Ga3AlO6 (Cm)
functional: GLLB-SC
theoretical direct gap Eg,dir: 5.162 eV
lab value: Al0.5Ga1.5O3 (alloy, monoclinic beta, C2/m): band gap 5.15 eV (film, XPS energy loss onset)

TaWGe₂Si₂ (Amm2)
functional: GGA-PBE
theoretical VBM–CBM gap: 0.0 eV

FeSbAsS (P4/nmm)
functional: DFT-LDA
magnetic moment: 0.4 μB/atom

MoSeTe (R3m)
functional: r2SCAN+rVV10
modulus of rigidity (Hill average): 29.66 GPa
polycrystalline Young's modulus (Hill): 73.05 GPa
elastic stiffness constant C11: 153.9 GPa
elastic stiffness constant C12: 38.69 GPa
elastic stiffness constant C13: 15.36 GPa

Na₄MgAu (I422), under biaxial strain of +3% in the (110) plane, other dimensions fixed
functional: GGA-PBE
DOS within ~0.2 eV of EF: 0.406 states/eV per atom
strain energy per atom: 6.964 meV/atom
average of the two in-plane principal stresses (tension taken as positive): 1.188 GPa

HfTaSi₂ (Pmmm)
functional: DFT-LDA
D_calc: 10.86 g/cm³
avg. NN distance rNN: 2.625 Å
unit-cell edge length a: 3.654 Å
cell parameter along the b axis: 3.770 Å
c-axis lattice parameter: 4.616 Å
average Hf-site bond length (12 nearest neighbors): 2.849 Å

FeZnO₂ (P4mm)
functional: DFT-LDA
remark: doubtful
DOS within ~0.2 eV of EF: 0.528 states/eV per atom
mean Fermi velocity ⟨vF⟩: 3.504 10⁵ m/s
spin polarization P close to the Fermi level: -61.76 %
maximum local spin moment: 2.285 μB

SiSn (F-43m)
functional: r2SCAN+rVV10
formation enthalpy: 0.2 eV/atom

MgLa₂S₄ (Fd3̄m)
functional: GGA-PBEsol
softest optical mode frequency at q = 0 (negative if unstable): 23.42 1/cm
ε∞ (isotropic average): 5.511
direction-averaged n(0): 2.348
linear birefringence (e-ray index minus o-ray index): 0.000

AlGaP2 (P3m1)
functional: r2SCAN+D3(BJ)-ATM
volume: 20 Å³ per atom

NiCu (Cmmm)
functional: GGA-PBEsol
remark: doubtful: the k-mesh, or the interpolation on it, may be too coarse
DOS within ~0.2 eV of EF: 0.859 states/eV per atom
mean Fermi velocity ⟨vF⟩: 3.324 10⁵ m/s

Ti₄CN₃ (C2/m), biaxial ε∥ = +2%, (010) plane
functional: DFT-LDA
DOS within ~0.2 eV of EF: 0.392 states/eV per atom

BiInSTe₂ (R3m)
functional: DFT-LDA
remark: doubtful: it includes the strain energy of another functional's geometry
formation enthalpy: -0.3 eV/atom

KRbAu₂ (Fm3̄m), biaxial ε∥ = -2.4%, (001) plane
functional: PBEsol+D3
strain energy per atom: 2.605 meV/atom
average of the two in-plane principal stresses (tension taken as positive): -0.629 GPa

HfSiCSn (P3m1)
functional: rev-vdW-DF2
remark: doubtful: it includes the strain energy of another functional's geometry
formation enthalpy: 0.4 eV/atom

YAlO₃ (R3̄c), strained +1.12% in shear between [0001] and [11̄00]
functional: GGA-PBEsol
strain energy per atom: 0.471 meV/atom
shear stress: 1.311 GPa